At the DFT (r2SCAN) level, rhombohedral MnFe2NiAl4 (R-3m, No. 166) shows a formation energy from the elements of -0.34 eV/atom. According to DFT (r2SCAN), rhombohedral Ca15CdIn31AlO64 (R3m, No. 160) has a total magnetic moment per atom of 0.00 μB per atom. According to DFT (r2SCAN), tetragonal Nb2MoIn (I4/mmm, No. 139) has a density of 8.49 g/cm^3, an energy of cohesion of 5.26 eV/atom and a D(EF) of 0.685 per eV per atom. According to the study of a defect (r2SCAN, against HSE06's band edges), interstitial hydrogen in monoclinic NiHf2S4 (C2/m, No. 12) has a formation energy of the defect with the Fermi level at mid-gap, under growth conditions that favour it of 1.65 eV. At the DFT (r2SCAN) level, Ca6Ni16Ge7 (Fm-3m) shows a formation energy from the elements of -0.37 eV/atom. According to r2SCAN+rVV10, monoclinic CsY3Ga2Te4 (P2/m, No. 10) has a density of 4.84 g/cm^3, a formation energy ΔEcp relative to the most competing phases of 149 meV/atom, an energy of cohesion of 4.24 eV/atom and a D(EF) of 0.27 per eV per atom. At the DFT (r2SCAN) level, Nd3CuSiS7 (P63) shows an ε∞ (r2SCAN) of 6.78. According to DFT (r2SCAN), cubic Bi3In2Ga3O12 (Ia-3d, No. 230) has a mean specific surface energy of the Wulff polyhedron of 1.12 J m⁻², a degree of flatness of the equilibrium particle shape of 1, an elongation of the equilibrium crystal habit of 1, an equilibrium morphology sphericity of 0.97 and an energy of formation of a 5 nm nanocrystal of -1.615 eV/atom. At the r2SCAN+rVV10 level, rhombohedral In2SeS2 (R-3m, No. 166) shows a total magnetic moment per atom of 0.00 μB per atom. According to DFT (r2SCAN), monoclinic LiCaAlN2 (P21/c, No. 14) has a formation energy from the elements of -1.20 eV/atom. At the r2SCAN+rVV10 level, Mg7Hg6MoTe13I (R3) shows a computed energy gap of 0.00 eV. At the DFT (r2SCAN) level, tetragonal LiClF4 (I-4, No. 82) shows an average volume per atom of 14.4 Å3/atom. According to r2SCANh, Ti2IrO6 (P42/mnm) has a formation energy from the elements of -2.48 eV/atom. According to r2SCAN+rVV10, a neutral tellurium vacancy defect in tetragonal KSr4GaAs2Te3 (P42/m, No. 84) (Te-rich regime) has a ΔEf of 4.11 eV. Experimentally, Bi2O3 (α, monoclinic, P21/c) has a band gap of 2.8 eV. At the DFT (r2SCAN) level, tetragonal bismuth(III) oxide (P42/n, No. 86) shows a computed energy gap of 1.84 eV. Experimentally, BiO2 (C2/c) has a band gap of 2.0 eV (powder). According to DFT (r2SCAN), monoclinic bismuth dioxide (P21, No. 4) has a computed minimum direct band gap of 1.20 eV. At the r2SCAN+rVV10 level, triclinic GdPd15PSe31 (P1, No. 1) (remark: the magnetic order is undecided) shows a total magnetic moment per atom of 0.15 μB per atom. According to r2SCAN+rVV10, a neutral germanium vacancy defect in trigonal ScGeTe3 (P-31m, No. 162) has a M_tot(with vacancy) − M_tot(pristine) of 0.00 Bohr magnetons. According to hybrid DFT (HSE06), monoclinic LaYV2O6 (P21/m, No. 11) has a computed minimum direct band gap of 2.79 eV and a computed Eg^SOC of 2.78 eV. According to DFT (r2SCAN), orthorhombic Y2Co2NiSi (Cmcm, No. 63) has a formation energy from the elements of -0.41 eV/atom. According to r2SCAN+U, monoclinic Tl2V2O7 (P21/c, No. 14) has a bulk modulus K of 34 GPa. At the DFT (r2SCAN) level, rhombohedral Mg3WO6 (R3, No. 146) shows a total magnetic moment per atom of 0.00 μB per atom. At the r2SCAN+rVV10 level, tetragonal HgZn2BeTe4 (P-42m, No. 111) shows a shear modulus μ of 23 GPa and a Young's modulus E of 61 GPa. At the RPBE level, a (11-20)-oriented surface of rhombohedral Cu3O2 (R-3m, No. 166) (remark: relaxed again to a c axis 8% longer than its try's) shows a RPBE ΔE_ads(*O) of 3.06 eV. According to DFT (r2SCAN), Cd2ZnBeTe4 (I-42m) has a total magnetic moment per atom of 0.00 μB per atom. According to r2SCAN+rVV10, trigonal Zr6TaIn3C6Bi2 (P-3m1, No. 164) has a mean specific surface energy of the Wulff polyhedron of 0.60 J m⁻², a relative area of the most exposed facet family in the Wulff construction of 78 %, a degree of flatness of the equilibrium particle shape of 6.86 and an elongation of the equilibrium crystal habit of 1. At the r2SCAN+rVV10 level, a (001)-oriented surface of tetragonal MgZnSn2As4 (I-4, No. 82) shows a surface formation energy of 0.87 J m⁻². At the DFT (r2SCAN) level, rhombohedral Ta4C3 (R3m, No. 160) shows an average volume per atom of 12.3 Å3/atom. At the hybrid DFT (HSE06) level, HgMnTeO6 (P312) shows a computed energy gap of 2.93 eV. At the r2SCAN+U level, a neutral oxygen vacancy defect in monoclinic nickel tungstate (P2/c, No. 13) shows a M_tot(with vacancy) − M_tot(pristine) of 0.00 Bohr magnetons. When GeF4 (I-43m) is measured, the volume is 16.50 Å³/atom (diffraction). At the DFT (r2SCAN) level, orthorhombic germanium tetrafluoride (Cmce, No. 64) shows an average volume per atom of 12.2 Å3/atom. At the r2SCAN+U level, a (110)-oriented surface of monazite cerium(III) phosphate (on: cation) shows a ΔE_ads(H2O) at a metal/metalloid cation site of -0.88 eV, a ΔE_ads(NH3) at a metal/metalloid cation site of -0.92 eV and an adsorption energy difference (H2O minus NH3) at a metal or metalloid cation site of 0.04 eV.